Compound	Symmetry	System	Method	Remark	Result	experimental value
α-quartz SiO2	P3121	-	MACE-MPA-0 (machine-learned potential)	-	cell volume per atom 13 Å3/atom	volume = 12.62 Å³/atom (diffraction)
bct Sn	I4/mmm	-	PBE+D3	-	Debye temperature from elastic constants 111.0 K	Sn (metallic, I41/amd): Debye temperature = 200 K
AlBP2	C2/m	-	LDA	-	average DOS within approximately ±0.2 eV of the Fermi level 0.261 states/eV per atom	-
Sr2ZrNbO6	P4/mmm	-	vdW-DF	doubtful: it includes the strain energy of another functional's geometry	E_f -3.3 eV atom⁻¹	-
bcc Fe	-	-	PBE	-	length of lattice vector a 2.837 Å; density ρ 8.126 g/cm³; average distance from each atom to its closest neighbor 2.457 Å	a = 2.86 Å (α, bcc, 293 K), density = 7.9 g/cm³ (99.95% pure)
NbN	Fm-3m	-	PBE	without LO-TO splitting	highest optical phonon frequency at Γ 371 1/cm	-
ordered In0.25Ga0.75Se	P3m1	-	PBE+D3(BJ)	-	calculated band-gap energy 0.6 eV	-
Ti3Cu2Al	Pmmn	-	r2SCAN	-	average DOS within approximately ±0.4 eV of the Fermi level 0.537 states/eV per atom	-
K3Cl2Br	P-6m2	P-6m2 order with 38% unlike pairs	HSE06	-	calculated band-gap energy 5.5 eV	-
Ga3Al2Sb5	C2	-	TPSS	doubtful: it includes the strain energy of another functional's geometry	E_f -0.1 eV atom⁻¹	-
Ta5P6	P63/mcm	-	PBE	doubtful: it includes the strain energy of another functional's geometry	E_f -0.6 eV atom⁻¹	-
TaW3Si8	I4/mmm	+2% uniaxial strain along [001]	PBE	-	avg. transverse strain ε_T -0.371 %	-
tetragonal BaTiO3	P4mm	-	MS2	doubtful	m_h* (harmonic average over directions) 1.232 m₀	-
CHf3O8	R3m	-	PBEsol	doubtful	m_h* (harmonic average over directions) 2.098 m₀	-
Ba2ZrTe4	I4/mmm	-2.4% biaxial strain in the (001) plane	LDA	doubtful	average DOS within approximately ±0.2 eV of the Fermi level 0.081 states/eV per atom	-
TiCo2Pd	P4mm	-	PBE	-	E_f -0.2 eV atom⁻¹	-